crystal	symmetry	system	functional	remark	volume [Å³ per atom]	lab value
Zn<sub>2</sub>OSe	P4/nmm	-	DFT-r2SCAN	-	14.8	-
CaHfCl<sub>6</sub> (calcium hafnium chloride)	R-3	-	DFT-r2SCAN	-	26.8	-
Mn-Pt compound Mn<sub>3</sub>Pt	Pm-3n	-	DFT-PBEsol	not the ground state	11.7	Mn3Pt (Pm-3m): volume = 14.08 Å³/atom (diffraction)
HfCoSi (hafnium cobalt silicide)	Pnma	biaxial ε<sub>∥</sub> = -1.2%, (001) plane	PET-OMat-S (machine-learned potential)	-	14.3	-
Fe-Pt-Pd compound FePt<sub>3</sub>Pd<sub>8</sub>	P2/m	-	DFT-PBEsol	-	14.4	-
pyrite-type RuS<sub>2</sub>	-	-	rev-vdW-DF2	-	14.9	volume = 14.72 Å³/atom (diffraction)
Hf-Ni-Ga compound HfNiGa<sub>2</sub>	Cmcm	-	DFT-r2SCAN	-	15.0	HfNiGa2 (I4mm): volume = 15.16 Å³/atom (diffraction)
AgPS	Pnma	at p = 1.5 GPa	DFT-r2SCAN	-	20.2	-
Hf<sub>2</sub>PdS<sub>6</sub> (hafnium palladium sulfide)	P-1	-	r2SCAN+D3(BJ)	-	20.5	-
Mn<sub>2</sub>FeGaN (manganese iron gallium nitride)	P4/mmm	-	PET-OMat-S (machine-learned potential)	doubtful: it relaxed to a cell whose proportions differ from the given one's by over 8%	10.8	-
BaAl2Hf2O8	P-3	-	LAK	-	17.7	-
Nb-Mo-Cu-Al compound NbMoCu<sub>2</sub>Al<sub>4</sub>	P-4m2	-	MACE-MPA-0 (machine-learned potential)	-	14.8	-
CrO2	R3m	-	r2SCAN+D3(BJ)	-	9.6	CrO2 (P42/mnm): volume = 9.50 Å³/atom (diffraction)
Pb<sub>2</sub>SeTe	P4/nmm	-	DFT (LDA)	-	30.0	-
Rh-Ni-Al compound Rh<sub>3</sub>NiAl<sub>6</sub>	Amm2	-	DFT-HSE06	-	13.4	-
MgSb<sub>4</sub>O<sub>8</sub>	P-1	-	DFT-PBEsol	-	14.2	-
Ta<sub>4</sub>RhSi (tantalum rhodium silicide)	I422	-	optB86b-vdW	-	16.6	-
HfPtSe2Te2	P3m1	-	r2SCAN+D3(BJ)	-	26.1	-
Cr-Au compound Cr<sub>3</sub>Au	Pm-3n	-	DFT-HSE06	-	12.6	-
Nb5Ta4Co	P4/mmm	-	DFT-PBEsol	-	16.8	-
InGa<sub>4</sub>P<sub>2</sub>As<sub>3</sub>	Imm2	-	DFT-r2SCAN	-	22.8	-
CI<sub>2</sub>Se<sub>4</sub>	Pna2<sub>1</sub>	-	rVV10	doubtful: it relaxed to a cell whose proportions differ from the given one's by over 8%	30.2	-
Ba2GaAgO4	P4/mmm	-	DFT-r2SCAN	-	16.5	-
UAl2	Fd-3m	+1% uniaxial strain along [001]	TM	-	18.5	-